DFT results

When CaCu5-type YCu₅ is calculated with DFT (r2SCAN), the atomic volume is 15 Å^3/atom. Experimentally, it has a volume of 14.81 Å³/atom (diffraction). We ran DFT (r2SCAN) on monoclinic Ag₃Au₂InSn₂ (Pm, monoclinic) (-2.4% uniaxial strain along [001]) and found that its atomic volume is 21 Å^3/atom. When zinc-blende TaN (F-43m, cubic) is calculated with optB88-vdW, the atomic volume is 13 Å^3/atom. In experiments on TaN (P6/mmm), the volume is 11.28 Å³/atom (diffraction). When tetragonal HfSi₄C₅ (I-4, tetragonal) is calculated with PET-MAD-S 1.6 (machine-learned potential), the atomic volume is 11 Å^3/atom. We ran DFT-PBEsol on B2 CuTi (Pm-3m) and found that its atomic volume is 14 Å^3/atom. As measured, CuTi (P4/mmm) has a volume of 14.08 Å³/atom (diffraction). When paraelectric SrBi₂Ta₂O₉ (I4/mmm, tetragonal) (at 6 GPa) is calculated with DFT-PBEsol, the atomic volume is 13 Å^3/atom. When SrBi2Ta2O9 (I4/mmm) at ambient pressure is measured, the volume is 13.85 Å³/atom (diffraction). We ran DFT-PBEsol on cubic SrZrO₃ (at 1.5 GPa) and found that its atomic volume is 14 Å^3/atom. In the lab, SrZrO3 (Pnma) at ambient pressure shows a volume of 13.79 Å³/atom (diffraction). When tetragonal BaCaHf₂O₆ (P4/mmm, tetragonal) is calculated with DFT-PBEsol, the atomic volume is 14 Å^3/atom. When tetragonal HfTiZr₂O₈ (P-42m, tetragonal) (-3% uniaxial strain along [001]) is calculated with DFT-PBEsol, the atomic volume is 11 Å^3/atom. When hexagonal Zn₂In₂O₅ (P6₃/mmc, hexagonal) (+1% biaxial strain in the (0001) plane) is calculated with PBEsol+D3, the atomic volume is 13 Å^3/atom. We ran MACE-MPA-0 (machine-learned potential) on rhombohedral MgSnN₂ (R3m, rhombohedral) and found that its atomic volume is 15 Å^3/atom. When cubic CsGeI₃ (Pm-3m, cubic) is calculated with MACE-MPA-0 (machine-learned potential), the atomic volume is 44 Å^3/atom. In experiments on CsGeI3 (R3m), the volume is 42.79 Å³/atom (293 K, diffraction). We ran PET-MAD-S 1.6 (machine-learned potential) on tetragonal HfZrGe₂O₈ (I-4, tetragonal) (-0.5% uniaxial strain along [110]) and found that its atomic volume is 10 Å^3/atom. We ran rigid-ion Morse (force field) on B4 MgO (+0.8% uniaxial strain along [11-20]) and found that its atomic volume is 12 Å^3/atom. As measured, unstrained MgO (Fm-3m) has a volume of 9.35 Å³/atom (300 K, diffraction). We ran PW91 on tetragonal Ba₂HfNbO₆ (P4/mmm, tetragonal) (at 8 GPa) and found that its atomic volume is 14 Å^3/atom. When KScTi2O6 (I-42m) is calculated with DFT-PBEsol, the atomic volume is 11 Å^3/atom.